Calculated properties

Compound; Space group; expt.; Functional; Polycrystalline Poisson's ratio ν (Hill average); Longitudinal sound speed in the polycrystalline material [km s⁻¹]; Isotropic aggregate VS [km s⁻¹]; Elastic-constant Debye temperature TD [K]
L1₂-ordered Pt3Ag; -; -; PW91; 0.367; 3.899; 1.787; 237.7
antifluorite dirubidium telluride; -; -; rev-vdW-DF2; 0.302; 2.520; 1.343; 120.0
Nowotny–Juza lithium zinc arsenide; -; -; PBEsol+D3; 0.214; 4.961; 2.992; 386.0
W3Al; Pm-3n, No. 223; -; DFT-PBEsol; 0.262; 5.460; 3.102; 414.5
YGa3; Pm-3m; -; DFT-PBEsol; 0.257; 4.498; 2.573; 321.1
MgCu2-type CaAl2; -; -; DFT-PBE; 0.198; 6.815; 4.184; 494.5
Cs2ReCl6; Fm-3m; -; RPBE; 0.289; 2.080; 1.133; 114.0
fluorite-type barium difluoride; -; Poisson's ratio = 0.31 (cubic, polycrystal, 293 K), longitudinal speed of sound = 4.35 km/s (fluorite, polycrystal), transverse speed of sound = 2.28 km/s (fluorite, polycrystal), Debye temperature = 282 K (from elastic constants, ultrasonic elastic constants at low temperature); DFT-PBEsol; 0.321; 4.344; 2.231; 276.3